Calculated properties

At the SevenNet-l3i5 (machine-learned potential) level, hexagonal GaBr2I (P6_3/mmc) (remark: without LO-TO splitting) shows a top optical phonon of 164 cm⁻¹.

According to HSE12s, tetragonal Pd5Cu4 (I4/mmm) has a volume of 14 Å³ per atom.

At the HISS level, orthorhombic CaNi2Pd2Al6 (Amm2) shows a calculated band gap of 0.0 eV.

According to EV93, tetragonal Na4SeO5 (I4) (in the unit cell of Na4TeO5) has a calculated smallest direct gap of 2.066 eV.

According to DFT-r2SCAN, rhombohedral MgCd4S4Te (R3m) (+2.4% axial strain along [0001] at fixed cross-section) has an energy relative to the unstrained cell of 4.138 meV/atom and a uniaxial stress, positive in tension of 2.061 GPa.

According to DFT-r2SCAN, rhombohedral SnGe3Si10 (R3m) (+2% (0001) biaxial strain) has a strain normal to the (0001) plane of -0.747 %.

According to r2SCAN+SOC, tetragonal Fe2CrCSn (P4/mmm) (-2% (001) biaxial strain) has a net moment of 0.9 μB per atom.

According to MACE-MPA-0 (machine-learned potential), orthorhombic Ag2HfSe3 (Cmc2_1) has a lowest optical phonon at the zone centre (negative if imaginary) of 20.77 cm⁻¹.

At the GLLB-SC level, CdClI (P21/m) (+2.4% uniaxial strain along [001]) (remark: doubtful) shows a hole mass (harmonic mean over directions) of 0.750 m_e.

At the r2SCAN+D3(BJ) level, C10H2CuF12O4 (P-1) (at 3 GPa) (remark: doubtful: two programs disagree under rVV10) shows a lattice constant b of 5.685 Å and a change in volume of -14.67 %. When C10H2CuF12O4 (P-1) is measured, a = 5.53, b = 6.038, c = 11.266 Å (248 K, X-ray diffraction, on the paper's own axes).

At the DFT-r2SCAN level, tetragonal Ni5LiP (P4/mmm) (under uniaxial strain of +4.5% in the [110] direction) shows a density of states within about 0.2 eV of the Fermi level of 0.845 states/eV per atom, a spin polarisation near the Fermi level of -55.52 %, a largest spin moment on one atom of 0.485 μB, an energy relative to the unstrained cell of 11.34 meV/atom and a uniaxial stress, positive in tension of 6.627 GPa.

At the TASK level, trigonal CsHgInCl6 (P312) (remark: doubtful) shows a hole mass (harmonic mean over directions) of 5.558 m_e.

At the SevenNet-0 (machine-learned potential) level, tetragonal BaRuGa6 (P4/mmm) (remark: without LO-TO splitting) shows a top optical phonon of 188 cm⁻¹.

According to DFT-HSE06, trigonal HfSn4S8Se2 (P3m1) has a calculated smallest direct gap of 2.074 eV.

At the PET-OMat-S (machine-learned potential) level, tetragonal LaPtIn4Ga2 (P4/mmm) ((001)-plane biaxial strain: +3%, cell clamped out of plane) shows an energy relative to the unstrained cell of 16.22 meV/atom and a mean in-plane stress, positive in tension of 3.439 GPa.

At the MACE-MPA-0 (machine-learned potential) level, trigonal Ir4NiCu5 (P3m1) shows a bulk modulus of 217 GPa.